{"formula": "Yb", "sg": "Fm-3m", "xc": "DFT (r2SCAN)", "cell volume per atom [Å³/atom]": 34.9, "experiment": "Yb (P63/mmc): volume = 41.63 Å³/atom (diffraction)"}
{"formula": "Tb3Fe5O12", "sg": "Ia-3d", "xc": "revPBE+D3", "cell parameter a [Å]": 12.402, "experiment": "a = 12.436 Å (garnet, 298 K)"}
{"formula": "CsCl-type RuGa", "xc": "HSEsol", "net magnetization [μ_B/atom]": 0.12}
{"formula": "CsCl-type NiAl", "xc": "rev-vdW-DF2", "ΔEf [eV/atom]": -0.67, "experiment": "formation enthalpy = -0.611 eV/atom (β′, 298 K)"}